{"compound": "Zn2NCl", "space_group": "P3m1, #156", "system": "nanosheet, N = 4 layers", "method": "r²SCAN+D3(BJ)", "remark": "doubtful", "work function [eV]": 2.8}
{"compound": "Fe2CoNi2", "space_group": "I4mm", "system": "(110) surface, 3.5 Å film", "method": "PBEsol", "density of states within about 0.2 eV of the Fermi level [states/eV per atom]": 1.157, "spin polarisation near the Fermi level [%]": -70.97, "largest spin moment on one atom [μB]": 2.888}
{"compound": "PdTeS", "space_group": "Pca21", "method": "PBEsol", "calculated band gap [eV]": 0.0}
{"compound": "Sn4S5Te2Se", "space_group": "Cm, #8", "method": "PBE", "density of states within about 0.4 eV of the Fermi level [states/eV per atom]": 0.187}
{"compound": "WAlN2", "space_group": "Cm, #8", "method": "AM05", "density of states within about 0.4 eV of the Fermi level [states/eV per atom]": 0.198}
{"compound": "ScAuGe", "space_group": "P63mc", "system": "(10-10) surface, 7.5 Å film", "method": "PBEsol", "mean distance to the nearest neighbour [Å]": 2.656, "distance between the film's outermost nuclei [Å]": 6.183, "shortest distance between two atoms [Å]": 2.562}
{"compound": "quartz (SiO2)", "space_group": "P3_121, #152", "system": "(10-10) facet, slab thickness = 11.6 Å", "method": "HSE06@PBE", "calculated band gap [eV]": 4.3, "expt.": "bulk SiO2 (hexagonal, P3121): band gap = 8.9 eV (direct)"}
{"compound": "Mn3Co3Sn2", "space_group": "Amm2, #38", "system": "Ti_Mn center (site 1 of 2), 16.7% Ti doping", "method": "PBE", "density of states within about 0.4 eV of the Fermi level [states/eV per atom]": 1.046, "spin polarisation near the Fermi level [%]": -34.81, "net spin moment of the cell [μB]": 20.53, "largest spin moment on one atom [μB]": 2.682}
{"compound": "CuO", "space_group": "P4_2/mmc, #131", "system": "Ag_Cu center, 6.25% Ag doping", "method": "PBE", "remark": "doubtful: the average over energy may be far from the value at the Fermi level itself, and can even change the other way", "density of states within about 0.4 eV of the Fermi level [states/eV per atom]": 0.571}
{"compound": "Mo2Se3Te", "space_group": "P3m1", "method": "HSE06", "calculated widest gap near the Fermi level [eV]": 1.034, "calculated gap between filled and empty levels [eV]": 1.034, "expt.": "Mo2Se3Te (alloy, P63/mmc): optical gap = 1.42 eV (1 layer, photoluminescence peak)"}
{"compound": "WMo (010) surface", "space_group": "Cmmm, #65", "system": "slab thickness = 18.0 Å", "method": "PBE", "mean distance to the nearest neighbour [Å]": 2.708, "distance between the film's outermost nuclei [Å]": 15.56, "shortest distance between two atoms [Å]": 2.669}
{"compound": "GaAlP2 (11-20) surface", "space_group": "R3m, #160", "system": "slab thickness = 9.7 Å", "method": "PBE", "mean distance to the nearest neighbour [Å]": 2.360, "distance between the film's outermost nuclei [Å]": 8.180, "shortest distance between two atoms [Å]": 2.336}
{"compound": "TiTaSi4 (010) surface", "space_group": "Amm2, #38", "system": "slab thickness = 5.3 Å", "method": "LDA", "density of states within about 0.2 eV of the Fermi level [states/eV per atom]": 0.640}
{"compound": "Hf2SnS3Se3", "system": "nanosheet", "method": "HSE06@PBE", "ionization potential [eV]": 6.4}
{"compound": "InGa3SeS3", "space_group": "P3m1, #156", "system": "I_Se center, 1/4 substitution", "method": "PBE+D3(BJ)", "substitution energy [eV]": 1.3}
{"compound": "MoFe2B4 (001) surface", "space_group": "Immm, #71", "system": "slab thickness = 18.8 Å", "method": "r2SCAN", "density of states within about 0.2 eV of the Fermi level [states/eV per atom]": 0.384, "spin polarisation near the Fermi level [%]": -43.52, "largest spin moment on one atom [μB]": 2.128}